With PBEsol+D3, we obtain for Ga2AlP2Sb [P3m1] (at 6 GPa) a volume of 21.2 Å³ per atom.
With PBEsol, we obtain for GaAlAsSb [Pmm2] (-2.4% biaxial strain in the (001) plane) a volume of 25.1 Å³ per atom.
Calculations on HfTiSn [I4mm] with r²SCAN+SOC yield a volume of 20.0 Å³ per atom.
With r²SCAN, we obtain for CuAu2PdIn [P3m1] (remark: doubtful: this method may have relaxed the cell to another structure than the given one) a volume of 18.0 Å³ per atom.
With r²SCAN, we obtain for Hf3NbRu2 [I-4m2] a volume of 18.0 Å³ per atom.
Calculations on ordered Sn0.5Ge0.5As [I-42d] with PBEsol yield a volume of 23.9 Å³ per atom.
Calculations on CaPdGa2Pb [I4mm] with SOGGA11 (remark: doubtful: it relaxed to a cell whose proportions differ from the given one's by over 8%) yield a volume of 23.4 Å³ per atom.
With PET-OMAD-S (machine-learned potential), we obtain for BaPdTe [I4_1md] a volume of 28.7 Å³ per atom.
With r²SCAN, we obtain for Mg2PbSiPAs3 [P1] a volume of 25.5 Å³ per atom.
With r²SCAN0, we obtain for ordered InP0.4As0.6 [Cm] (at 1.5 GPa) a volume of 26.3 Å³ per atom.
Calculations on PtNiCuRu [Pmmm] with PET-OMat-S (machine-learned potential) yield a volume of 13.1 Å³ per atom.
With rev-vdW-DF2, we obtain for AgCu5 [P4/mmm] (at 5 GPa) a volume of 12.3 Å³ per atom.
With HSE06, we obtain for KNaYScTe4 [P2/m] a volume of 32.7 Å³ per atom.
With PBEsol, we obtain for YScAg4 [C2/m] (+1% biaxial strain in the (010) plane) a volume of 19.4 Å³ per atom.
With r²SCAN+D3(BJ), we obtain for MgCdZn2Se4 [P3m1] a volume of 24.7 Å³ per atom.
Calculations on InSiTe3 [P-31m] with vdW-DF-cx yield a volume of 30.7 Å³ per atom.
With r²SCAN, we obtain for Rh2AgIn [P4/mmm] a volume of 16.0 Å³ per atom.
With mBEEF, we obtain for In3Al4P4As3 [R3m] a volume of 23.6 Å³ per atom.
With r²SCAN+SOC, we obtain for TiRu2RhAl2 [Cmmm] a volume of 13.6 Å³ per atom.
Calculations on ordered InAs0.5P0.5 [P4/mmm] with PET-OMAD-S (machine-learned potential) yield a volume of 21.5 Å³ per atom.
With rVV10, we obtain for GeSe2 [P63mc] (-3% biaxial strain in the (0001) plane) a volume of 23.1 Å³ per atom.
Calculations on CaMgAgAuCd [C2221] with r²SCAN+SOC yield a volume of 22.7 Å³ per atom.
With r²SCAN+SOC, we obtain for TaNb2 [P4/mmm] a volume of 18.0 Å³ per atom.
With PET-MAD-S 1.6 (machine-learned potential), we obtain for La6As2SbBi3 [C2/m] (at 1.5 GPa) a volume of 32.8 Å³ per atom.
With HSE06, we obtain for Pd2Ag2Al [I4/mmm] a volume of 15.7 Å³ per atom.
With r²SCAN, we obtain for two-layer pseudowollastonite (CaSiO3) [C2/c] (-1.2% uniaxial strain along [001]) a volume of 13.2 Å³ per atom. Experimentally, unstrained CaSiO3 (C2/c) has a volume of 13.27 Å³/atom (diffraction).
With rVV10, we obtain for 4H-SnSe2 a volume of 27.0 Å³ per atom. In the lab, SnSe2 (P-3m1) shows a volume of 25.73 Å³/atom (diffraction).
With PBEsol, we obtain for NbWMoFe [Imm2] a volume of 14.7 Å³ per atom.
Calculations on ZrTiSnSe6 [P3m1] with rVV10 yield a volume of 25.3 Å³ per atom.
With MS1, we obtain for cubic BAs [F-43m] a volume of 13.8 Å³ per atom. Measurements on it find a volume of 13.63 Å³/atom (diffraction).
Calculations on ordered Ge0.75Si0.25 [Pmma] (+3% biaxial strain in the (010) plane) with PBEsol yield a volume of 23.0 Å³ per atom.
With PET-OMat-S (machine-learned potential), we obtain for B2NP [Pmn2_1] (-2.25% uniaxial strain along [010]) a volume of 8.5 Å³ per atom.